Computed values

* WMoO6 (space group P4mm), Ta substituting for Mo, 1 in 4: DFT (r2SCAN) lattice constant a 5.329 Å, lattice constant c 3.996 Å, mean distance from the doped site to its 5 nearest neighbours 1.930 Å, change in volume per atom 0.831 %
* cubic Li2AgSn (space group #225): DFT (PBE) lattice constant a 6.538 Å, density 5.715 g/cm³, mean distance to the nearest neighbour 2.831 Å, shortest distance between two atoms 2.831 Å; vs observed: a = 6.565 Å (diffraction)